Calculated properties

With vdW-DF2, we obtain for CoNi12Cu3 in P4/mmm a DOS within ~0.4 eV of E<sub>F</sub> of 1.509 states/eV per atom, a spin polarisation of the electronic states near the Fermi level of -53.25 % and a maximum atom-resolved spin moment of 1.741 μB.

Calculations on Mg2TiO4 in I-42d with DFT (PBEsol) yield a hole effective mass m<sub>h</sub>* harmonically averaged over directions of 2.515 m0.

With SevenNet-l3i5 (machine-learned potential), we obtain for LaPtSbO<sub>6</sub> in P312 a stiffness matrix element C44 of 50.69 GPa, a Hill-averaged Poisson ratio of 0.354, a speed of sound (longitudinal, polycrystalline) of 5.217 km/s, a v<sub>t</sub> (polycrystal) of 2.482 km/s and a Debye temperature from elastic wave velocities of 342.1 K.

With HSE06+D3, we obtain for Mo<sub>2</sub>W<sub>2</sub>S<sub>7</sub>Te in P3m1 (+1.6% axial strain along [11-20] at fixed cross-section) a theoretical smallest valence-to-conduction band gap at the same k-point of 1.429 eV, a hole effective mass m<sub>h</sub>* harmonically averaged over directions of 1.156 m0, an E<sub>strain</sub> of 2.866 meV atom⁻¹ and a uniaxial stress (+ tensile, − compressive) of 3.638 GPa.

Calculations on InGaO<sub>3</sub> in P6<sub>1</sub> (uniaxially strained by -1% along [0001]) with r2SCAN meta-GGA (remark: doubtful) yield a hole effective mass m<sub>h</sub>* harmonically averaged over directions of 5.679 m0.

Calculations on La<sub>4</sub>SeS<sub>3</sub>O<sub>4</sub> in Cm (P = 2 GPa) with PBEsol+D3 yield an effective mass of electrons of 0.50 m0.

Calculations on Lu<sub>4</sub>ZrAg<sub>5</sub> in P4/mmm (same cell size and shape as Sc<sub>4</sub>ZrAg<sub>5</sub>) with DFT (PBEsol) yield a stiffness matrix element C33 of 151.1 GPa, a stiffness matrix element C44 of 61.29 GPa, a Hill-averaged Poisson ratio of 0.365, a speed of sound (longitudinal, polycrystalline) of 3.982 km/s, a v<sub>t</sub> (polycrystal) of 1.834 km/s and a Debye temperature from elastic wave velocities of 229.2 K.

With DFT (PBEsol), we obtain for SbGaCl<sub>6</sub> in R-3 a lowest zone-center optical phonon frequency (negative if imaginary) of 68.93 1/cm, an average ε<sub>∞</sub> of 5.182, a directionally averaged long-wavelength refractive index of 2.276 and a Δn (n<sub>e</sub> − n<sub>o</sub>) of 0.073.

With r2SCAN meta-GGA, we obtain for Li2TlICl2 in I-42m a formation energy of -1.6 eV/atom.

Calculations on Ta<sub>3</sub>MoSi<sub>2</sub> in Fmm2 with WC yield a DOS within ~0.2 eV of E<sub>F</sub> of 0.796 states/eV per atom.

With r2SCAN meta-GGA, we obtain for ZrSeS in P-4m2 (on the lattice of TiSeS) a DOS within ~0.4 eV of E<sub>F</sub> of 0.096 states/eV per atom.

With WC, we obtain for Mo<sub>3</sub>NbCN<sub>3</sub> in Amm2 (same cell size and shape as Zr<sub>3</sub>NbCN<sub>3</sub>) a DOS within ~0.2 eV of E<sub>F</sub> of 0.743 states/eV per atom.

Calculations on C8H9N3O2Se2 in P-1 (on the lattice of C8H9N3O2S2) with r²SCAN+D3(BJ) yield a bulk modulus B<sub>0</sub> of 22 GPa.

Measurements on unstrained SnSe2 (P-3m1) find a volume of 25.73 Å³/atom (diffraction). With r²SCAN+rVV10, we obtain for 1T-tin diselenide (-0.75% biaxial strain parallel to (10-10)) a cell volume per atom of 26 Å³/atom.

Calculations on FeSi<sub>5</sub> in I4/mcm with r²SCAN+rVV10 yield a DOS within ~0.4 eV of E<sub>F</sub> of 0.449 states/eV per atom.

When unstrained PtMn (P4/mmm) is measured, the ordered moment is 4.3 μB (powder, for Mn, 295 K, neutron diffraction). Calculations on L10 PtMn (+3% (100) biaxial strain, out-of-plane dimension fixed) with r2SCAN meta-GGA yield a maximum atom-resolved spin moment of 4.223 μB, an E<sub>strain</sub> of 31.73 meV atom⁻¹ and a mean biaxial stress (tension positive) of 10.57 GPa.